Calculated properties

Crystal & Space group & System & Functional & Result & experimental value \\
\hline
CuNbO$_{3}$ & P2$_{1}$/c, no. 14 & +1.6% biaxial strain parallel to (100), zero out-of-plane strain & HSE06 & calculated smallest valence-to-conduction band gap at the same k-point 1.975 eV; median optical transition energy 6.098 eV & unstrained CuNbO3 (C2/m): smallest direct gap = 2.09 eV (powder, diffuse reflectance) \\
Cd$_{4}$ZnSeTe$_{4}$ & Cm, no. 8 & - & Stillinger-Weber (force field) & compression modulus 47 GPa & - \\
TiP$_{2}$O$_{6}$F$_{2}$ & P$\bar{3}$, no. 147 & - & rev-vdW-DF2 & volume per atom 13.1 Å³ per atom & - \\
TaCo$_{4}$Cu & F$\bar{4}$3m, no. 216 & ε$_{biax}$ = +1.5% in the (001) plane & r2SCAN & calculated E$_{g}$ 0.00 eV & - \\